Calculated properties

Calculations on Ag1 Al1 Cd2 O4 (space group I4̄2m, no. 121) with LDA yield a volume of 14 Å³ per atom.

Calculations on In4 O8 Si1 (space group C2/m, no. 12) with MACE-MPA-0 (machine-learned potential) yield a volume of 14 Å³ per atom.

With TM, we obtain for B1 In3 P3 Sb1 (space group Amm2, no. 38) a volume of 23 Å³ per atom.

With r²SCAN+SOC, we obtain for HfTaC2 (space group R-3m) a volume of 12 Å³ per atom.

With PET-MAD-S 1.6 (machine-learned potential), we obtain for Cd1 Hg2 Mg2 Te5 (space group R3m, no. 160) a volume of 35 Å³ per atom.

With OFR2, we obtain for Hf1 Pt1 (space group P4/nmm, no. 129) a volume of 18 Å³ per atom. Measurements on Hf1 Pt1 (Pm-3m) find a volume of 16.85 Å³/atom (diffraction).

Calculations on S3 Se1 Zn4 (space group P3m1, no. 156) with PET-MAD-S 1.6 (machine-learned potential) yield a volume of 20 Å³ per atom.

With PET-OMAD-S (machine-learned potential), we obtain for Al2 In3 P4 Sb1 (space group R3m, no. 160) (+4.5% equibiaxial strain in (0001)) a volume of 26 Å³ per atom.

With HSEsol, we obtain for Al1 Ga1 Ru1 (space group Cmcm, no. 63) a volume of 13 Å³ per atom.

Calculations on Mg2SiO4 (space group P-3m1) (+3% biaxial strain in the (0001) plane) with r²SCAN+D3(BJ)-ATM yield a volume of 11 Å³ per atom. Experimentally, unstrained Mg2SiO4 (Pnma) has a volume of 10.34 Å³/atom (296 K, diffraction).

With PET-MAD-S 1.6 (machine-learned potential), we obtain for Al3 As2 Ga1 Sb2 (space group P3m1, no. 156) a volume of 26 Å³ per atom.

With r2SCAN, we obtain for As1 Cs2 Mg2 P1 (space group P4mm, no. 99) a volume of 30 Å³ per atom.

With PBEsol, we obtain for Ca1 Cl2 I2 Rb2 (space group I4/mmm, no. 139) (at a pressure of 6 GPa) a volume of 30 Å³ per atom.

With PBEsol, we obtain for Ca1 Pt2 Y1 (space group P4/mmm, no. 123) (+0.75% uniaxial strain parallel to [001]) a volume of 21 Å³ per atom.

With LDA, we obtain for Ca1 Cl1 I3 Rb2 (space group Immm, no. 71) a volume of 39 Å³ per atom.

With MACE-MPA-0 (machine-learned potential), we obtain for Au5 Ta1 (space group Cmmm, no. 65) (remark: doubtful: it relaxed to a cell whose proportions differ from the given one's by over 8%) a volume of 18 Å³ per atom.

Calculations on Mg3 Nb1 O8 Sb1 (space group R3m, no. 160) with r2SCAN yield a volume of 12 Å³ per atom.

Calculations on LiNbO3-type MgTiO3 (space group R3c) with HSE06 yield a volume of 10 Å³ per atom. Experiment gives MgTiO3 (R-3) a volume of 10.25 Å³/atom (diffraction).

With r²SCAN+rVV10, we obtain for Cd1 Hf1 N2 (space group I4₁/amd, no. 141) a volume of 13 Å³ per atom.

With r2SCAN, we obtain for In1 S3 Y1 (space group R3c, no. 161) a volume of 24 Å³ per atom.

With r²SCANh, we obtain for Hg2 Mg1 S6 Zn3 (space group P3m1, no. 156) a volume of 22 Å³ per atom.

Calculations on CsLiPdF6 (space group P312) with r²SCAN+D3(BJ)-ATM yield a volume of 17 Å³ per atom.

With PBEsol, we obtain for Hg1 Mg3 O4 (space group Pmm2, no. 25) a volume of 13 Å³ per atom.

Calculations on Sb1 Sc2 (space group P4/nmm, no. 129) with r²SCAN+D3(BJ)+SOC yield a volume of 23 Å³ per atom. Measurements on it find a volume of 23.09 Å³/atom (293 K, diffraction).